Computed values

SiGe-on-Ge$_{7}$Sn heterojunction (strain −2.5%, Si–Si pairs present) | Our DFT code (r²SCAN) (remark: positive if it keeps its carrier in the second material) | VBO 0.423 eV | ΔE$_{c}$ 0.206 eV
ferroelectric NbLiO$_{3}$ (R3c) | r²SCAN+rVV10 | formation energy per atom -2.83 eV per atom [measured: formation enthalpy -1338 kJ/mol]
Fe2PdS6 (P21/c), (100) surface | r²SCAN+rVV10 | γ$_{surf}$ 0.60 J/m2
BiPb$_{4}$TlPd$_{2}$ (Cc) | r²SCAN+rVV10 | net magnetic moment μ 0.00 μB/atom
HfH$_{2}$P$_{2}$O$_{6}$ (P-3m1) | r2SCAN | average volume per atom 13.0 A^3/atom
La2Pa6As7 (Fm-3m) | r2SCAN | formation energy per atom -1.08 eV per atom
PbSbO$_{3}$Cl (R-3), (0001) face | HSE06, with the vacuum from r²SCAN+rVV10 | HSE06-calculated ionization energy (IE) 8.24 eV | HSE06 electron affinity of the most stable surface 4.24 eV
Os2ZrAl (Fm-3m), (111) surface | r2SCAN | work function Φ 3.37 eV
YCsSe$_{2}$ (P6$_{3}$/mmc) | r2SCAN | average volume per atom 32.5 A^3/atom
B20 GaPd | r2SCAN | average volume per atom 14.8 A^3/atom [measured: volume 14.68 Å³/atom (295 K, diffraction)]
NbZrGe (Pnma) | r2SCAN | average volume per atom 18.6 A^3/atom
GaCuBa$_{4}$Si$_{2}$ (Cm) | r2SCAN | D$_{calc}$ 4.72 g/cc | energy above the lowest-energy combination of other phases 58 meV per atom | atomisation energy per atom 3.40 eV per atom | total DOS at the Fermi energy 0.47 per eV per atom
CuBa (Cmcm) | r2SCAN | max. atomic moment 0.02 Bohr magnetons | J$_{s}$ 0.02 T | absolute value of the spin polarization at E$_{F}$ 0.0 %
W$_{5}$Si$_{3}$ (I4/mcm), (101) face | r2SCAN | γ$_{surf}$ 2.32 J/m2
HgNaKO$_{2}$ (P4/nmm) | r2SCAN | calculated minimum vertical gap between the valence and conduction bands 2.63 eV
orthorhombic CaHfO3 (Pnma), interstitial H | r2SCAN | effective volume of one added hydrogen atom 3.4 Å^3 | difference in total cell magnetic moment (with minus without one interstitial H atom) 1 Bohr magnetons
AlScMgO$_{4}$ (R3m) | r2SCAN | G-modulus 81 GPa | elastic modulus (E) 211 GPa
6-µm-thick 3C-BP drift layer with a doping concentration of 1 × 10¹⁶ cm⁻³ | VASP (PBE) | breakdown voltage 149 V | E$_{max}$ at breakdown 0.759 MV/cm | electric field at α$_{n}$ = 10⁴ cm⁻¹ 0.759 MV/cm | electron drift speed at breakdown 1.31 10⁷ cm/s
P in Si(001) at +3% strain under In at Δμ = −0.9 eV | Our DFT code (r²SCAN) | γ 1.41 J/m2 | potential for clearing -0.704 eV | distance to the nearest phase boundary 0.20 eV | energy of the segregated relative to the unsegregated state -1.35 eV
Cu$_{3}$Mg$_{5}$Sb$_{5}$ (P3m1), (0001) face, alternative termination | r2SCAN | γ$_{surf}$ 0.63 J/m2
BiY$_{2}$O$_{2}$ (I4/mmm), (101) face | r²SCAN+rVV10 | work function Φ 4.01 eV
WIrBiO$_{6}$ (Pna2$_{1}$), W-site Nb | the study of a defect (r²SCAN, against HSE06's band edges, with one trapped carrier's self-interaction removed) | acceptor-related emission peak energy 1.83 eV | defect capture barrier E$_{b}$ (classical) 3.09 eV
Al$_{2}$ThSi (P-3m1) | r2SCAN | D$_{calc}$ 5.93 g/cc | energy above the lowest-energy combination of other phases 48 meV per atom | atomisation energy per atom 4.85 eV per atom | total DOS at the Fermi energy 0.28 per eV per atom
Gd$_{2}$O$_{3}$HCl (Pm) | r2SCAN | D$_{calc}$ 6.69 g/cc | energy above the lowest-energy combination of other phases 22 meV per atom | atomisation energy per atom 5.90 eV per atom